| Crystal | Space group | Case | Functional | Volume per atom [Å³ per atom] | experiment |
|---|---|---|---|---|---|
| Sb4Ta2O11 | P-1 | biaxially strained by -1.5% in the (001) plane | r²SCAN | 14.4 | - |
| TlTeS | P21/c | - | revTPSS | 28.8 | - |
| K2AgAuTe2 | C2/m | - | r2SCAN+D3(BJ) | 33.3 | - |
| K2CaPbBr6 | Fm-3m | - | PET-OMAD-S (machine-learned potential) | 37.9 | - |
| Nb5V2 | I4/mmm | - | PET-OMat-S (machine-learned potential) | 17.0 | - |
| Sc4Pd3Zn | P4/mmm | - | r²SCAN | 18.0 | - |
| Na5AuCl4 | C2/m | - | r²SCAN | 22.8 | - |
| TiSiO4 | I41/a | +1.5% uniaxial strain along [110] | MACE-MPA-0 (machine-learned potential) | 9.1 | - |
| W3Ag2Ni | P4/mmm | - | r2SCAN+rVV10 | 15.0 | - |
| Pd6SbTe2 | I4mm | - | PET-OMAD-S (machine-learned potential) | 18.7 | - |
| gamma-Cu9In4 | - | - | GGA-PBEsol | 14.2 | - |
| barium cuprate (BaCuO2) | Cmmm | +1.6% [010] uniaxial strain | r²SCAN | 15.4 | - |
| polar orthorhombic zirconia | - | - | PET-MAD-S 1.6 (machine-learned potential) | 11.4 | volume 11.28 Å³/atom (diffraction) |
| LaInAl2O6 | R32 | - | SevenNet-l3i5 (machine-learned potential) | 10.8 | - |
| InGaAl2N3P | Ima2 | - | r²SCAN | 14.0 | - |
| CsCl-type RhIn | Pm-3m | biaxially strained by +3% in the (001) plane | r²SCAN | 16.9 | unstrained RhIn (Pm-3m): volume 16.32 Å³/atom (diffraction) |
| Sr2CoNbO6 | Fm-3m | - | r²SCAN | 11.7 | - |
| RuAsSe | P21 | biaxially strained by +2% in the (001) plane | PET-OMAD-S (machine-learned potential) | 17.9 | - |
| AlNi7 | P2/m | - | SevenNet-0 (machine-learned potential) | 11.0 | - |
| Mg5Pt3 | Cmmm | - | optPBE-vdW | 17.0 | - |
| SrZnC2O6 | R-3 | - | PBEsol+D3 | 11.4 | - |
| PdPt2SbTe | P21/m | - | PET-OMat-S (machine-learned potential) | 21.0 | - |
| HfSe3 | Cmcm | at 1 GPa | DFT-LDA | 21.5 | - |
| Mg7Sn | Fm-3m | biaxially strained by +2% in the (001) plane | PET-MAD-S 1.6 (machine-learned potential) | 23.2 | - |